According to DD-r2SCANH, Sn7GeAs8Se8 (P2) (at 3 GPa) has a calculated smallest direct gap of 1.850 eV.
According to evGW0@r2SCAN, CaAg2GeS4 (I222) (uniaxial strain ∥ [100]: +1.5%) has a calculated smallest direct gap of 2.158 eV.
According to r2SCAN, CdMg4S4Se (I-4m2) (-3% biaxial strain in the (110) plane) has a calculated smallest direct gap of 3.149 eV.
According to TPSSh, NaIn2GaI4 (P2/m) (+1.5% uniaxial strain along [001]) has a calculated smallest direct gap of 1.919 eV.
According to N12-SX, Hg2InAlI4 (P1) (+1.5% biaxial strain parallel to (001)) has a calculated smallest direct gap of 2.299 eV.
According to HSE12s+SOC, Cd3STe2 (P3m1) has a calculated smallest direct gap of 0.724 eV.
At the MGGAC level, CdAlSiN3 (P21) (-3% biaxial strain in the (100) plane) shows a calculated smallest direct gap of 3.779 eV.
At the DD-r2SCANH level, h-boron nitride shows a calculated smallest direct gap of 7.259 eV. Measurements on BN (hexagonal (layered), P63/mmc) find a smallest direct gap of 6.42 eV (film, 300 K, photocurrent excitation spectroscopy).
At the PBEsol+D3(BJ) level, SrSn3O4 (P-62c) (remark: doubtful: the result may owe much to the strain of another method's geometry) shows a calculated smallest direct gap of 1.732 eV.
At the Hartree-Fock level, SrCaSi (P4_2/mmc) shows a calculated smallest direct gap of 5.115 eV.
At the HSE06 level, Sn2BO3Br (P321) (keeping the Pb2BO3Br lattice) shows a calculated smallest direct gap of 3.712 eV.
According to r2SCAN+D3(BJ)-ATM, K2TeO4 (potassium tellurate(VI)) (I-42m) has a calculated smallest direct gap of 3.777 eV.
At the DD-r2SCANH level, Sr2ZnN2 (C2/m) shows a calculated smallest direct gap of 1.486 eV.
According to evGW0@r2SCAN, MgZnSe2 (R3m) has a calculated smallest direct gap of 3.344 eV.
According to PBE0, Zn6S2Se3Te (P3m1) has a calculated smallest direct gap of 1.997 eV.
At the DD-r2SCANH level, ordered AlP0.4As0.6 (I-4m2) (at a pressure of 6 GPa) shows a calculated smallest direct gap of 2.420 eV.
According to HSE06, Ag2CaSnSe4 (I-42m) has a calculated smallest direct gap of 1.578 eV and a hole mass (harmonic mean over directions) of 0.460 m_e.
At the GW (G0W0@PBEsol) level, K2TiCl2I4 (C2/m) (keeping the K2HfCl2I4 lattice) shows a calculated smallest direct gap of 2.710 eV.
According to HSE06, 2H-copper aluminum dioxide (P6_3/mmc) (+0.8% biaxial strain parallel to (10-10)) has a calculated smallest direct gap of 3.951 eV, an energy relative to the unstrained cell of 1.908 meV/atom and a mean in-plane stress, positive in tension of 3.778 GPa.
At the HSE06 level, Ba2AuP (Fm-3m) (+1.5% biaxial strain parallel to (111)) shows a calculated smallest direct gap of 1.314 eV.
According to PBEsol+D3(BJ)+SOC, Cs2Li4BiSb (Pmm2) has a calculated smallest direct gap of 0.623 eV.
At the DD-r2SCANH level, F (elemental fluorine) (Cmce) (at a pressure of 2 GPa) shows a calculated smallest direct gap of 12.13 eV.
At the TPSS level, Mg6GeO8 (Fm-3m) (at a pressure of 6 GPa) shows a calculated smallest direct gap of 4.515 eV.
At the HSE06 level, Hg4ZnS4Se (R3m) shows a calculated smallest direct gap of 0.668 eV.
According to HSE06, SnS2 (stannic sulfide) (Fd-3m) (uniaxial strain ∥ [001]: -2.4%) has a calculated smallest direct gap of 2.093 eV, an energy relative to the unstrained cell of 2.195 meV/atom and a uniaxial stress, positive in tension of -1.214 GPa. Measurements on unstrained SnS2 (CdI2 type (C6), P-3m1) find a smallest direct gap of 2.88 eV (direct transition, optical absorption).
According to DD-PBE0, CdZn5S4Se2 (P3m1) (+2.25% shear, axes [0001] and [11-20]) has a calculated smallest direct gap of 2.628 eV.
At the r2SCAN level, Y3LuO6 (P3m1) (on the lattice of La3LuO6) shows a calculated smallest direct gap of 4.131 eV.
According to DD-RSH-CAM, SrMgO2 (P4/nmm) has a calculated smallest direct gap of 6.628 eV.
At the DD-r2SCANH level, Li2AgAsS4 (I-42m) shows a calculated smallest direct gap of 3.309 eV.
According to r2SCAN+D3(BJ), ZrTeS4 (P2/m) has a calculated smallest direct gap of 1.244 eV.
According to HLE17, Hf2N2S (Immm) (-2.4% uniaxial strain along [010]) has a calculated smallest direct gap of 2.441 eV.
At the HISS level, Cd2Zn2STe3 (P3m1) shows a calculated smallest direct gap of 1.218 eV.